Crystal & Space group & System & Theory & Remark & Result & lab value \\
\hline
Sr2SnTe3 & P-3m1, #164 & - & MACE-MPA-0 (machine-learned potential) & - & C44 29.56 GPa; ν_VRH 0.256; polycrystalline P-wave velocity 3.533 km/s; shear sound speed (polycrystalline) 2.023 km/s; ΘD (elastic) 201.7 K & - \\
La2Lu2In2O & I4/mmm & - & MACE-MPA-0 (machine-learned potential) & - & C44 20.37 GPa; ν_VRH 0.286; polycrystalline P-wave velocity 3.498 km/s; shear sound speed (polycrystalline) 1.916 km/s; ΘD (elastic) 214.0 K & - \\
Mg6ZnGa2 & P-62m & - & SevenNet-l3i5 (machine-learned potential) & - & C44 14.99 GPa; ν_VRH 0.368; polycrystalline P-wave velocity 4.462 km/s; shear sound speed (polycrystalline) 2.040 km/s; ΘD (elastic) 252.1 K & - \\
Co5AlCu & I4mm, #107 & - & EAM (force field) & doubtful: it relaxed to a cell whose proportions differ from the given one's by over 8% & C44 74.49 GPa; ν_VRH 0.327; polycrystalline P-wave velocity 4.926 km/s; shear sound speed (polycrystalline) 2.497 km/s; ΘD (elastic) 364.8 K & - \\
GaBSb2 & P-4m2, #115 & - & DFT (r2SCAN) & - & C44 59.99 GPa; ν_VRH 0.215; HV (empirical estimate) 7.701 GPa; polycrystalline P-wave velocity 4.924 km/s; shear sound speed (polycrystalline) 2.966 km/s; ΘD (elastic) 342.4 K & - \\
CTe2 & R-3m & - & rVV10 & - & C44 1.57 GPa & - \\
Zn8Ag & I4/mmm, #139 & - & PET-OMAD-S (machine-learned potential) & - & C44 4.21 GPa; ν_VRH 0.470 & - \\
Zr3Nb3Ge2Si & P-62m, #189 & - & SevenNet-0 (machine-learned potential) & - & C44 38.09 GPa; ν_VRH 0.384; polycrystalline P-wave velocity 5.261 km/s; shear sound speed (polycrystalline) 2.286 km/s; ΘD (elastic) 290.9 K & - \\
ordered Ba0.75Ca0.25Te & P4/mmm, #123 & - & PET-OMat-S (machine-learned potential) & - & C44 11.64 GPa; ν_VRH 0.258; polycrystalline P-wave velocity 3.312 km/s; shear sound speed (polycrystalline) 1.890 km/s; ΘD (elastic) 180.0 K & - \\
ScAsTe & P4/nmm, #129 & - & PET-OMAD-S (machine-learned potential) & - & C44 33.34 GPa; ν_VRH 0.292; polycrystalline P-wave velocity 4.503 km/s; shear sound speed (polycrystalline) 2.440 km/s; ΘD (elastic) 292.4 K & - \\
4H-Ge & P63/mmc & - & DFT (PBEsol) & - & C44 39.09 GPa; ν_VRH 0.218; HV (empirical estimate) 6.868 GPa; polycrystalline P-wave velocity 4.882 km/s; shear sound speed (polycrystalline) 2.931 km/s; ΘD (elastic) 340.5 K & Ge (Fd-3m): Poisson's ratio = 0.28, longitudinal speed of sound = 5.41 km/s, transverse speed of sound = 3.1 km/s (293 K), Debye temperature = 366 K (calorimetric, low-temperature limit); Ge (diamond, Fd-3m): Knoop hardness = 800 kgf/mm² (298 K) \\
NaAlSe2 & I-42d, #122 & - & DFT (PBEsol) & - & C44 16.78 GPa; Voigt–Reuss–Hill shear modulus 6.87 GPa; modulus of elasticity (Hill average) 19.11 GPa; ν_VRH 0.392; polycrystalline P-wave velocity 3.397 km/s; shear sound speed (polycrystalline) 1.434 km/s & - \\
Cs2AgCuBr6 & I4/mmm, #139 & - & DFT (PBEsol) & - & C44 8.54 GPa; ν_VRH 0.280; polycrystalline P-wave velocity 2.356 km/s; shear sound speed (polycrystalline) 1.302 km/s; ΘD (elastic) 138.6 K & - \\
Ti3Co8Al & P3m1, #156 & - & MACE-MPA-0 (machine-learned potential) & - & C44 37.77 GPa; ν_VRH 0.359; polycrystalline P-wave velocity 5.975 km/s; shear sound speed (polycrystalline) 2.800 km/s; ΘD (elastic) 406.3 K & - \\
Bi4Sb2Se3 & P-3m1, #164 & - & MACE-MPA-0+D3(BJ) (machine-learned potential) & - & C44 23.66 GPa; ν_VRH 0.327 & - \\
CrPt6Sn & P4/mmm, #123 & - & PET-OMat-S (machine-learned potential) & - & C44 67.50 GPa; ν_VRH 0.356; polycrystalline P-wave velocity 3.843 km/s; shear sound speed (polycrystalline) 1.819 km/s; ΘD (elastic) 242.5 K & - \\
RhCu2Al3 & P-3m1, #164 & - & PET-OMat-S (machine-learned potential) & - & C44 46.04 GPa; ν_VRH 0.335; polycrystalline P-wave velocity 5.719 km/s; shear sound speed (polycrystalline) 2.852 km/s; ΘD (elastic) 401.6 K & - \\
In7PAs4Sb2 & R3m, #160 & - & BEEF-vdW & - & C44 19.61 GPa; ν_VRH 0.280; HV (empirical estimate) 3.285 GPa; polycrystalline P-wave velocity 3.717 km/s; shear sound speed (polycrystalline) 2.054 km/s; ΘD (elastic) 215.3 K & - \\
TaPt2Al5 & I4/mmm, #139 & - & EAM (force field) & doubtful: it relaxed to a cell whose proportions differ from the given one's by over 8% & C44 40.52 GPa; ν_VRH 0.391; polycrystalline P-wave velocity 4.080 km/s; shear sound speed (polycrystalline) 1.724 km/s; ΘD (elastic) 230.7 K & - \\
rhombohedral LaAlO3 & R-3c & - & MACE-MPA-0+D3(BJ) (machine-learned potential) & doubtful: the cell is unstable against strain in DFT & C44 108.7 GPa; ν_VRH 0.269; polycrystalline P-wave velocity 7.206 km/s; shear sound speed (polycrystalline) 4.048 km/s; ΘD (elastic) 604.1 K & C44 = 121 GPa (Brillouin scattering and ultrasound) \\
Fe3Pd4 & R3, #146 & - & MACE-MPA-0 (machine-learned potential) & - & C44 44.54 GPa; ν_VRH 0.351; polycrystalline P-wave velocity 4.858 km/s; shear sound speed (polycrystalline) 2.329 km/s; ΘD (elastic) 321.1 K & - \\
YScSb & I4/mmm, #139 & - & PET-OMat-S (machine-learned potential) & - & C44 37.90 GPa; ν_VRH 0.252; polycrystalline P-wave velocity 4.704 km/s; shear sound speed (polycrystalline) 2.708 km/s; ΘD (elastic) 302.9 K & - \\
PrSeCl & P4/nmm, #129 & - & DFT (PBEsol) & - & C44 30.10 GPa; maximum spin magnetic moment on a single atom 1.938 μ_B; ν_VRH 0.289; polycrystalline P-wave velocity 4.374 km/s; shear sound speed (polycrystalline) 2.381 km/s; ΘD (elastic) 277.2 K & - \\
InGa2 & I4/mmm, #139 & in the unit cell of InSn2 & hybrid DFT (HSE06) & doubtful: it relaxed to a cell whose proportions differ from the given one's by over 8% & C44 -1.63 GPa & - \\
MnPt4Pd3 & I4/mmm, #139 & - & MACE-MPA-0 (machine-learned potential) & - & C44 88.81 GPa; ν_VRH 0.347; polycrystalline P-wave velocity 4.330 km/s; shear sound speed (polycrystalline) 2.096 km/s; ΘD (elastic) 282.5 K & - \\
HgCd4S2Te3 & R3m & - & PET-OMAD-S (machine-learned potential) & - & C44 11.23 GPa; ν_VRH 0.364; polycrystalline P-wave velocity 3.257 km/s; shear sound speed (polycrystalline) 1.508 km/s; ΘD (elastic) 162.2 K & - \\
HgIn4Sb4Te & R3m, #160 & - & MACE-MPA-0 (machine-learned potential) & - & C44 13.03 GPa; ν_VRH 0.326; polycrystalline P-wave velocity 3.221 km/s; shear sound speed (polycrystalline) 1.637 km/s; ΘD (elastic) 164.9 K & - \\
Hg5ZnS3Se3 & P3m1, #156 & - & Stillinger-Weber (force field) & - & C44 20.93 GPa; ν_VRH 0.335; polycrystalline P-wave velocity 3.543 km/s; shear sound speed (polycrystalline) 1.765 km/s; ΘD (elastic) 199.9 K & - \\
Ni2CoIn2 & P3m1, #156 & - & PET-OMat-S (machine-learned potential) & - & C44 27.64 GPa; ν_VRH 0.389; polycrystalline P-wave velocity 4.101 km/s; shear sound speed (polycrystalline) 1.745 km/s; ΘD (elastic) 232.9 K & - \\
Ba2CaTcO6 & I4/m, #87 & - & PET-OMat-S (machine-learned potential) & - & C44 49.88 GPa; ν_VRH 0.282; polycrystalline P-wave velocity 5.739 km/s; shear sound speed (polycrystalline) 3.162 km/s; ΘD (elastic) 425.5 K & - \\
Mg5ZnS2Te4 & P3m1, #156 & - & PET-MAD-S 1.6 (machine-learned potential) & - & C44 12.43 GPa; ν_VRH 0.333; polycrystalline P-wave velocity 4.180 km/s; shear sound speed (polycrystalline) 2.092 km/s; ΘD (elastic) 227.7 K & - \\
BaCoC2O6 & R-3m, #166 & - & MACE-MPA-0 (machine-learned potential) & - & C44 11.59 GPa; ν_VRH 0.350; polycrystalline P-wave velocity 4.962 km/s; shear sound speed (polycrystalline) 2.385 km/s; ΘD (elastic) 341.0 K & - \\